## AgAlSiTe4 in I-4
vdW-DF3-opt1 results
theoretical widest gap near the Fermi level: 1.208 eV
theoretical gap between filled and empty levels: 1.208 eV

## Hf3Zr4VN8 in R-3m, neutral N vacancy (next to 3 Hf and 3 Zr), 32-atom cell
DFT (PBEsol) results
density of states within about 0.4 eV of the Fermi level: 0.336 states/eV per atom
spin polarisation near the Fermi level: 2.44 %
net spin moment of the cell: 2.986 μB
largest spin moment on one atom: 1.378 μB

## WRu12 in Im-3, gold substituting for ruthenium, substituted fraction x = 1/24
DFT (PBEsol) results
density of states within about 0.4 eV of the Fermi level: 1.082 states/eV per atom

## B3P2As in P3m1, (11-20) face, 8.1-Å-thick slab
SCAN+rVV10 results
remark: doubtful: it includes the strain energy of another functional's geometry
surface energy: 2.1 J/m²

## PtGaSi in P4/nmm, neutral Pt-on-Si antisite, 24-atom cell, from the pure elements
DFT (PBEsol) results
formation energy: 1.2 eV

## AgCuAu2Sn2 in Cmme
r²SCAN+SOC results
density of states within about 0.4 eV of the Fermi level: 0.303 states/eV per atom

## Sr2Au5Al5 in Pmmm, Ag substituting for Au (next to 6 Al), 1 in 10
DFT (PBEsol) results
substitution energy: 0.7 eV

## FeAsSe in P21/c
r2SCAN meta-GGA results
density: 7.348 g/cm³
mean distance to the nearest neighbour: 2.328 Å
lattice constant a: 5.920 Å
lattice constant b: 5.854 Å
lattice constant c: 5.968 Å
β of the conventional cell: 113.6 °
expt.: density 7.24 g/cm³ (arsenopyrite type, 298 K, X-ray density), a = 5.959, b = 5.875, c = 5.998 Å (synchrotron powder X-ray diffraction, on the paper's own axes)